Experiment gives the (10-10) surface of ZnO (P63mc) an ionisation energy of 8 eV ((10-10) face). According to HSE06@PBE, a zinc monoxide(10-10) slab (t_film = 11.2 Å) has an ionization energy of 7.33 eV.